DFT results

r2SCAN run on rhombohedral YZn2Ga6P8 [R-3m, No. 166] finished: E_form = -0.59 eV/atom
optB86b-vdW run on monoclinic TeSe [P2, No. 3] finished: E_form = 0.01 eV/atom
HSE06 run on Ba2HfS4 [I4/mmm] finished: E_form = -2.14 eV/atom
PBEsol run on tetragonal chromium disilicide [I4/mmm, No. 139] finished: E_form = -0.48 eV/atom; vs experimental value: CrSi2 (P6222): formation enthalpy = -80 kJ/mol (298 K)
r2SCAN run on tetragonal CuAuAl4 [I41/amd, No. 141] finished: E_form = -0.34 eV/atom
r2SCAN run on orthorhombic NaPtB [Cmce, No. 64] finished: E_form = -0.30 eV/atom
r2SCAN+rVV10 run on CsMgSb [P4/nmm] finished: E_form = -0.76 eV/atom
r2SCAN run on tetragonal Bi2CdTa2O9 [I4/mmm, No. 139] finished: E_form = -2.18 eV/atom
r2SCAN+rVV10 run on tetragonal BaAgSF [P4/nmm, No. 129] finished: E_form = -2.30 eV/atom
r2SCAN run on tetragonal Ag2CuSbTe4 [I-42m, No. 121] finished: E_form = -0.05 eV/atom
r2SCAN run on orthorhombic ScNiPd4H4 [Cmmm, No. 65] finished: E_form = -0.33 eV/atom
BEEF-vdW run on cubic Na2BaPb [F-43m, No. 216] finished: E_form = -0.26 eV/atom
r2SCAN run on RbSbO2 [C2/c] finished: E_form = -1.63 eV/atom
r2SCAN+rVV10 run on orthorhombic tin difluoride [Pbcn, No. 60] finished: E_form = -2.45 eV/atom; vs experimental value: SnF2 (C2/c): formation enthalpy = -672.1 kJ/mol, or -2.322 eV per atom (at 298 K, by solution calorimetry)
r2SCAN+rVV10 run on tetragonal Tl2HgGeSe4 [I-42m, No. 121] finished: E_form = -0.40 eV/atom
r2SCAN run on Yb2InGe2 [P4/mbm] finished: E_form = -0.72 eV/atom